DFT results

Within rMS-RPBEl, a (001)-oriented surface of PtSbAs [P213] (12.4 Å thick film) is found to have an ionisation energy of 4.73 eV.
The (101) surface of Hg2SiTe4 [I-42m] (16.7 Å film) was studied in DFT-PBEsol, where its ionisation energy equals 5.17 eV.
A neutral bismuth-on-magnesium antisite defect (site 3 of 5) in BiInMg14 [P4/mmm] (simulation box of 32 atoms) was studied in AM05, where its DOS within ~0.4 eV of E_F equals 0.424 states/eV per atom.
Within DFT-r2SCAN, a (010)-oriented surface of Ag2Y3Si4 [C2/m] (4.2 Å thick film) is found to have an average distance from each atom to its closest neighbor of 2.637 angstrom, a distance between the top and bottom atomic planes of the slab of 2.567 angstrom and a minimum distance between any two atoms of 2.399 angstrom.
AgGaP2Se4S2 [C2] was studied in DFT-r2SCAN (remark: doubtful: it includes the strain energy of another functional's geometry), where its ΔH_f equals -0.32 eV atom⁻¹.
A (110)-oriented surface of Zn4Ag [I4/m] (8.7 Å thick film) was studied in r²SCAN+D3(BJ)-ATM (remark: doubtful), where its DOS within ~0.2 eV of E_F equals 0.263 states/eV per atom.
Within DFT-PBEsol, Fe4Ni [R-3m] (remark: doubtful) is found to have a cell volume per atom of 10.2 A^3/atom.
Iron incorporated on the cobalt sublattice (site 1 of 5) in Co5Ir2Ru3 [P3m1] (20% Fe doping) was studied in DFT-PBEsol (remark: doubtful), where its cell spin magnetic moment equals 9.188 Bohr magnetons.
Within DFT-HSE06, wolframite-type scandium niobate is found to have a calculated width of the largest electronic gap close to E_F of 5.205 eV and a calculated highest occupied to lowest unoccupied eigenvalue gap of 5.205 eV. Measurements on ScNbO4 (P2/c) find a band gap of 4.8 eV (monoclinic wolframite-type, powder, UV-vis diffuse reflectance).
Within DFT-r2SCAN, Sn substituting for V in V4AlSe8 [F-43m] (1 in 8) (remark: doubtful: the cells may be in different spin or electronic states, so their differences needn't come from the stated change) is found to have a DOS within ~0.4 eV of E_F of 0.231 states/eV per atom, a degree of spin polarisation around E_F of 88.59 %, a cell spin magnetic moment of 13 Bohr magnetons and a largest local magnetic moment (spin contribution) of 1.924 Bohr magnetons.
Within r²SCAN+rVV10, cadmium incorporated on the molybdenum sublattice in cubic MoBaO3 (on 1 of 8 sublattice sites) is found to have a DOS within ~0.4 eV of E_F of 0.356 states/eV per atom.
Within DFT-r2SCAN, a (11-20)-oriented surface of HgCaO2 [P63/mmc] (8.9 Å thick film) is found to have an average distance from each atom to its closest neighbor of 2.046 angstrom, a distance between the top and bottom atomic planes of the slab of 7.024 angstrom and a minimum distance between any two atoms of 1.956 angstrom.